Simulation summary

compound & space group & case & theory & remark & result & lab value \\
\hline
ZrTiSe$_{2}$S$_{2}$ & P3m1, no. 156 & iodine dopant on a sulfur site (I$_{S}$) (site 3 of 4), site fraction 1/12 & PBE+D3(BJ) & - & substitution energy 0.54 eV & - \\
Fe$_{5}$Co$_{2}$ & C2/m, no. 12 & (110) face, 7.7 Å thick & DFT-PBEsol & - & mean distance to the nearest neighbour 2.366 Å; distance between the film's outermost nuclei 6.970 Å; shortest distance between two atoms 2.333 Å & - \\
GeBi$_{3}$SbTe$_{7}$ & P3m1, no. 156 & neutral antimony self-interstitial (Sb$_{i}$), 36 atoms per supercell & rVV10 & - & largest shift of a host atom 0.459 Å & - \\
CdHg2Te3 & Imm2 & (010) surface, 20.7 Å film & DFT-PBEsol & - & electron affinity 4.68 eV & - \\
Ga2Al3NP4 & Cm & (010) surface, 3.7 Å film & DFT-PBE & - & computed band gap 2.36 eV & - \\
B19 TiPt & - & - & DFT-PBE & - & density of states within about 0.4 eV of the Fermi level 1.032 states/eV per atom & - \\
rock-salt ZrN & Fm-3m, no. 225 & - & PET-OMAD-S (machine-learned potential) & - & bulk modulus 240 GPa & bulk modulus 248 GPa \\
InAl3N3P & Cm & neutral N interstitial, 24-atom cell & PBE+D3 & doubtful & density of states within about 0.4 eV of the Fermi level 0.061 states/eV per atom & - \\
Pd$_{4}$Te$_{5}$Se$_{3}$ & R3, no. 146 & - & DFT-r2SCAN & - & formation energy -0.29 eV per atom & - \\
orthorhombic PtSi & Pnma & - & rev-vdW-DF2 & - & computed band gap 0.00 eV & band gap 0 eV (B31, a metal, no gap) \\
normal spinel Mg$_{2}$TiO$_{4}$ & - & chlorine dopant on an oxygen site (Cl$_{O}$), 3.12% Cl doping & DFT-PBEsol & - & lattice constant a 8.438 Å; mean distance from the doped site to its nearest neighbour 2.392 Å; change in volume per atom 2.120 % & - \\
Cs2Tl2Cl3F3 & R3m & neutral Cl vacancy, 30-atom cell, from the pure elements & SevenNet-l3i5 (machine-learned potential) & - & formation energy 1.12 eV & - \\
InGaZnO$_{4}$ & Imma, no. 74 & - & MACE-MPA-0+D3(BJ) (machine-learned potential) & - & volume 11.8 Å³ per atom & - \\
GaAlSb$_{2}$ & R3m, no. 160 & (11-20) face, 4.3 Å thick & PBE+D3(BJ) & - & computed smallest direct gap 1.366 eV & - \\
MnS & R-3m, no. 166 & iron dopant on a manganese site (Fe$_{Mn}$), site fraction 1/14 & DFT-r2SCAN & - & net spin moment of the cell 0.999 μB; largest spin moment on one atom 4.321 μB & - \\
Ge2SiN4 & R3m & C substituting for N (site 4 of 4), 6.25% C & PBE+D3(BJ) & - & computed gap between filled and empty levels 0.000 eV & - \\